Computed values

PBE+U run on Ba3Ti4Cr2O15 (barium titanium chromium oxide) (space group C2) finished: V/N = 12.9 Å³ per atom
PBEsol run on BaSrNbZrO6 (space group Pmmm) finished: V/N = 13.8 Å³ per atom
PET-OMAD-S (machine-learned potential) run on K2CuAs (potassium copper arsenide) (space group Cmcm), biaxial ε_∥ = -0.75%, (001) plane finished: V/N = 26.8 Å³ per atom
PBEsol run on ordered CoGe0.25Si0.75 (space group R3) finished: V/N = 10.9 Å³ per atom
PBEsol run on MnFeCo2 (space group P4mm), +1% uniaxial strain along [100] (remark: doubtful) finished: V/N = 10.3 Å³ per atom
SevenNet-l3i5 (machine-learned potential) run on LuAlO3 (LuAP) (space group P6_3/mmc) finished: V/N = 11.4 Å³ per atom
PET-OMAD-S (machine-learned potential) run on GeSi2N4 (space group P2_1/m) finished: V/N = 11.1 Å³ per atom
SevenNet-l3i5 (machine-learned potential) run on rutile titanium dioxide (space group P4_2/mnm) finished: V/N = 10.7 Å³ per atom; vs observed: volume 10.41 Å³/atom (diffraction)
GFN1-xTB (tight binding) run on B2NP (space group R3m), biaxial ε_∥ = +3%, (0001) plane finished: V/N = 9.4 Å³ per atom
r²SCAN run on CaF2-type nickel disilicide finished: V/N = 13.1 Å³ per atom; vs observed: volume 13.17 Å³/atom (diffraction)
rev-vdW-DF2 run on ordered TiSe1.5Te0.5 (space group P3m1) finished: V/N = 23.3 Å³ per atom
PBEsol run on Ti2CN (space group Pmmm), P4/mmm site ordering finished: V/N = 9.6 Å³ per atom
LDA run on In3Sb2As (space group C222) finished: V/N = 31.9 Å³ per atom
PET-MAD-S 1.6 (machine-learned potential) run on Sn4As3 (tin arsenide) (space group R-3m) finished: V/N = 25.6 Å³ per atom; vs observed: volume 24.76 Å³/atom (diffraction)
PBEsol run on BiScO3 (bismuth scandate) (space group R3c), under 5 GPa pressure finished: V/N = 12.9 Å³ per atom; vs observed: BiScO3 (C2) at ambient pressure: volume 13.73 Å³/atom (diffraction)
PBE+D3(BJ) run on W3PtS2Se6 (space group P3m1) finished: V/N = 19.4 Å³ per atom